Calculated properties

| Formula | Space group | Case | Method | Elastic Debye temperature [K] | expt. |
|---|---|---|---|---|---|
| Cd3SeTe2 | #44 | - | DFT-LDA | 167.9 | - |
| Hf2N2S | #194 | - | DFT (r2SCAN) | 390.6 | - |
| CuAu-ordered Ga2PAs | P-4m2 | - | DFT (PBEsol) | 377.6 | - |
| Mg3ZnO4 | P4/mmm | - | rigid-ion Morse (force field) | 754.0 | - |
| GaIn3As3P | #38 | - | DFT (PBEsol) | 265.9 | - |
| Ba2ZrSnO6 | P4/mmm | - | DFT (PBE) | 497.9 | - |
| ScCu2InO4 | P-3m1 | - | DFT (r2SCAN) | 402.2 | - |
| Al2InP3 | #36 | - | PET-OMat-S (machine-learned potential) | 418.8 | - |
| GaInBSb3 | #44 | - | PET-MAD-S 1.6 (machine-learned potential) | 254.7 | - |
| AlB2-type scandium diboride | - | - | DFT (PBEsol) | 1121 | Debye temperature 1020 K (AlB2 type) |
| SiSn | #156 | - | DFT (PBEsol) | 270.0 | - |
| TaSiC2 | #160 | - | DFT-LDA | 500.9 | - |
| BiLiCa | #129 | - | DFT (PBEsol) | 237.1 | - |
| LiSbSe2 | R-3m | - | DFT (PBEsol) | 261.9 | - |
| AlGaInP3 | #8 | - | SevenNet-0 (machine-learned potential) | 341.1 | - |
| ZnCdSSe | #25 | - | DFT (PBEsol) | 244.1 | - |
| 2H-aluminium nitride | - | - | AM05 | 916.9 | Debye temperature 680 °C, or 953 K (wurtzite) |
| bcc elemental iron | - | - | DFT (PBE) | 474.9 | Debye temperature 464 K (α) |
| Ni | Fm-3m | - | DFT (r2SCAN) | 511.1 | Debye temperature 450 K (face-centered cubic, calorimetric, low-temperature specific heat) |
| GaIn3Sb4 | Amm2 | - | DFT (r2SCAN) | 212.6 | - |
| Zn3Mn | Pm-3m | on the lattice of Ni3Mn | DFT (PBEsol) | 533.7 | - |
| Ge3Hf3N8 | #174 | - | DFT (PBE) | 322.7 | - |
| SiZrCN | #123 | - | DFT (PBEsol) | 791.9 | - |
| Hf2CaBaO6 | #25 | - | DFT (PBE) | 438.3 | - |